DFT results

| Crystal | Symmetry | System | experiment | Theory | Result |
|---|---|---|---|---|---|
| BaNi2(PO4)2 | R-3 | transition: Néel | - | r²SCAN fit to orders, mean field | mean-field Néel temperature T_N from energy mapping 35 K |
| Mn8Co3Ni3Pt2 | Pm-3m | - | - | r2SCAN | volume 12.9 Å^3/atom |
| CaUIr2Ge6 | P4mm | - | - | PBE | ΔE_f -0.40 eV per atom |
| TiO2 | Fd-3m | - | TiO2 (phase not stated): cohesive energy = 6.62 eV per atom; TiO2 (rutile, P42/mnm): density = 4.3 g/cm³ (specific gravity) | r2SCAN | density ρ 3.63 g/cm³; energy above the lowest-energy combination of other phases 198 meV/atom; crystal binding energy relative to isolated atoms 6.58 eV per atom |
| ScZr2Cl3 | C2/m | - | - | r²SCAN+D4 | ΔE_f -1.64 eV per atom |
| LaY2Ge6 | P-4m2 | compare: mixture | - | LDA | V_0 (LDA) 20.70 Å^3/atom; LDA formation energy -0.709 eV per atom |
| Zr5AgPb3 | P63/mcm | - | - | r2SCAN | density ρ 9.75 g/cm³; energy above the lowest-energy combination of other phases -10 meV/atom; crystal binding energy relative to isolated atoms 4.76 eV per atom; total density of states (TDOS) at E_F 0.80 per eV per atom |
| elpasolite K2NaAlH6 | - | - | - | PBE | magnetic moment per atom 0.00 μ_B/atom |
| PbBr2 | Pbcn | - | PbBr2 (Pnma): volume = 30.34 Å³/atom (diffraction) | HSEsol | volume 36.4 Å^3/atom |
| tetragonal Na3PS4 | P-421c | - | - | r²SCAN+rVV10 | bulk modulus B 29 GPa |
| LuThMn2C2 | P4222 | - | - | PBE | maximum atomic magnetic moment μ_max 2.25 μB; magnetization 0.00 T; absolute value of the spin polarization at E_F 0.0 %; min(E_non-FM) − E_FM -68 meV per magnetic atom |
| FeF3 | Pm-3m | - | - | G0W0@r²SCAN | smallest direct QP gap between same-spin bands from single-shot GW on r2SCAN 5.90 eV; CBM spin splitting (G0W0, r²SCAN starting point) 0.00 eV; r2SCAN+G0W0 band gap 5.90 eV; valence band edge spin splitting (G0W0 on r2SCAN) 0.00 eV |
| Cs2AgInAs2 | Pmma | - | - | r²SCAN+rVV10 | ΔE_f -0.45 eV per atom |
| K2CaY2S5 | R3m | - | - | r²SCAN+rVV10 | ΔE_f -2.21 eV per atom |
| W2TeCl5 | C2/m | - | - | r²SCAN+rVV10 | volume 25.6 Å^3/atom |
| Mg3ZnS4 | P-43m | - | - | r²SCANh | calculated electronic band gap 4.21 eV |
| LuBiO3 | R-3 | - | - | r²SCANh | calculated electronic band gap 4.05 eV |
| Cs2SeO3 | P-3m1 | - | - | r²SCAN+rVV10 | ΔE_f -1.64 eV per atom |
| TaNiB | P-62m | - | - | r2SCAN | modulus of elasticity in shear 148.5 GPa; elastic modulus 380 GPa |
| BaCu2P4 | I4/mmm | - | - | r²SCAN+rVV10 | ΔE_f -0.55 eV per atom |
| Cs3TlSn4 | Ama2 | - | - | PBE | calculated electronic band gap 1.05 eV |
| LaMgPTe | P63mc | - | - | HSE06 | calculated electronic band gap 1.45 eV |
| BaInO2F | P4/mmm | - | - | HSE06 | calculated electronic band gap 2.58 eV |
| PdGa2 | Fm-3m | - | - | r2SCAN | calculated electronic band gap 0.00 eV |